Simulation summary

formula & space group & case & lab value & theory & remark & result \\
\hline
MnCu$_7$Sb$_4$ & No. 38 & - & - & GGA-PBE & - & longest Mn–X distance (X = first-shell neighbor) 2.871 angstrom \\
HfSnSi2O8 & Pmmm & - & - & GGA-PBE & - & electron effective mass 0.34 mₑ \\
NaPAsI & No. 99 & - & - & HSEsol & - & computed E$_{gap}$ 1.30 eV \\
Pt7NiGe2Si6 & Pm & +1.6% uniaxial strain along [100] & - & DFT-LDA & - & density of electronic states g(E) within roughly 0.4 eV on either side of the Fermi level 0.269 states/eV per atom; strain-induced change in total energy 2.414 meV/atom; axial stress under uniaxial loading (tensile positive) 3.242 GPa \\
Li$_2$GeTeO$_6$ & No. 146 & - & band gap = 4.65 eV (powder, diffuse reflectance) & HSEsol & - & computed E$_{gap}$ 3.08 eV \\
Na$_2$LiCo$_3$O$_6$ & No. 12 & biaxially strained by +3% in the (001) plane, cell otherwise fixed & - & PET-OMat-S (machine-learned potential) & - & strain-induced change in total energy 15.75 meV/atom; average in-plane stress (tensile positive) 8.513 GPa \\
Na$_2$Mg$_2$CTe & No. 25 & - & - & PET-OMat-S (machine-learned potential) & - & volume 24.7 Å³ per atom \\
ZrTi$_3$O$_8$ & No. 21 & uniaxial [001] strain of -0.8% & - & rigid-ion Morse (force field) & - & volume 12.1 Å³ per atom \\
AgCu$_2$AuSn$_2$ & No. 107 & - & - & PET-MAD-S 1.6 (machine-learned potential) & - & bulk modulus B 85 GPa \\
NbW3S8 & P-6m2 & +2.4% biaxial strain in the (0001) plane & - & GFN1-xTB (tight binding) & - & strain-induced change in total energy 12.71 meV/atom; average in-plane stress (tensile positive) 4.726 GPa \\
Ni5In4Sn & Cm & - & - & PET-OMat-S (machine-learned potential) & - & lowest optical phonon frequency at Γ (imaginary shown as negative) 50.11 cm⁻¹ \\
CdHgZn2S4 & P3m1 & +2% biaxial strain in the (10-10) plane & - & DFT-LDA & - & strain-induced change in total energy 5.975 meV/atom; average in-plane stress (tensile positive) 2.232 GPa \\
HfTiSi4 & Amm2 & +1.5% uniaxial strain along [100] & - & GGA-PBE & - & density of electronic states g(E) within roughly 0.2 eV on either side of the Fermi level 0.237 states/eV per atom \\
CsNaClI & No. 160 & - & - & GGA-PBE & - & theoretical density 3.364 g/cm^3; nearest-neighbor distance averaged over all atoms 3.247 angstrom; a-axis length 4.744 angstrom; unit-cell parameter c 24.18 angstrom; avg. NN distance at the Na site (6 neighbors) 3.195 angstrom \\
Rb$_2$PbSnBr$_6$ & No. 83 & under 4 GPa & - & DFT-LDA & - & a-axis length 7.465 angstrom; unit-cell parameter c 5.630 angstrom; theoretical density 5.167 g/cm^3; nearest-neighbor distance averaged over all atoms 2.887 angstrom; avg. NN distance at the Rb site (8 neighbors) 3.514 angstrom \\
Sr$_2$N & No. 166 & - & - & rev-vdW-DF2 & - & density of electronic states g(E) within roughly 0.2 eV on either side of the Fermi level 0.328 states/eV per atom; average Fermi velocity 4.661 10⁵ m/s \\
Ag & No. 139 & - & - & DFT-LDA & - & density of electronic states g(E) within roughly 0.2 eV on either side of the Fermi level 0.266 states/eV per atom; average Fermi velocity 14.11 10⁵ m/s \\
Fe$_2$Co$_3$Ni$_3$ & No. 115 & - & - & PET-OMat-S (machine-learned potential) & - & C$_{44}$ 137.9 GPa \\
HfGe$_2$SiO$_8$ & No. 143 & (0001) in-plane biaxial strain of +2.4% & - & GGA-PBEsol & - & hole eff. mass (directional harmonic avg.) 2.815 mₑ; strain-induced change in total energy 3.014 meV/atom; average in-plane stress (tensile positive) 1.064 GPa \\
In$_5$AlP$_2$As$_4$ & No. 8 & - & - & GGA-PBE & - & avg. NN distance at the Al site (4 neighbors) 2.501 angstrom \\
Ag$_2$Cu$_2$PF & No. 99 & under 15 GPa & - & AM05 & - & computed E$_{gap}$ 0.00 eV \\
ScNbCS & No. 160 & - & - & GGA-PBE & doubtful: it includes the strain energy of another functional's geometry & enthalpy of formation -1.05 eV per atom \\
FeS & P4/nmm & - & volume = 17.03 Å³/atom (298 K, diffraction) & DFT-LDA & - & volume 15.2 Å³ per atom \\
Mg$_2$STe & No. 123 & under 4 GPa & - & MACE-MPA-0 (machine-learned potential) & - & volume 21.1 Å³ per atom \\
CoNiGeSi & No. 25 & - & - & GGA-PBEsol & - & a-axis length 2.952 angstrom; b-axis lattice constant 3.363 angstrom; unit-cell parameter c 4.776 angstrom; theoretical density 7.649 g/cm^3; nearest-neighbor distance averaged over all atoms 2.352 angstrom \\
Ba$_2$FeNbO$_6$ & No. 123 & +3.6% [100]/[001] shear strain & - & GGA-PBE & - & nearest-neighbor distance averaged over all atoms 2.148 angstrom; shortest bond length from O to its first coordination sphere 1.972 angstrom; longest O–X distance (X = first-shell neighbor) 2.016 angstrom \\
K$_2$S$_2$O$_4$ClF & No. 6 & uniaxial [100] strain of -3% & - & r2SCAN meta-GGA & doubtful & hole eff. mass (directional harmonic avg.) 0.526 mₑ \\
TaW$_2$N$_3$ & No. 187 & - & - & GGA-PBEsol & - & density of electronic states g(E) within roughly 0.2 eV on either side of the Fermi level 0.417 states/eV per atom \\
antiperovskite Fe3GaN & Pm-3m & spins ferromagnetic & - & GGA-PBE & - & total magnetic moment per atom 1.06 μ_B/atom \\
WS$_2$ & No. 194 & (0001) in-plane biaxial strain of -2.4% & WS2 (P63/mmc): highest zone-centre phonon = 438 cm⁻¹ (at 300 K, by infrared reflectance, on a pressed pellet) & PBE+D3(BJ) & without LO-TO splitting & highest phonon wavenumber at q = 0 (without LO–TO splitting) 450 cm⁻¹ \\
LiAg$_2$PS$_4$ & No. 121 & - & - & GGA-PBEsol & - & volume 20.6 Å³ per atom \\
B3 AgBr & - & - & AgBr (face centered cubic, Fm-3m): density = 6.47 g/cm³ & r2SCAN meta-GGA & - & theoretical density 5.119 g/cm^3; nearest-neighbor distance averaged over all atoms 2.704 angstrom; a-axis length 6.246 angstrom; shortest Ag nearest-neighbor distance 2.704 angstrom \\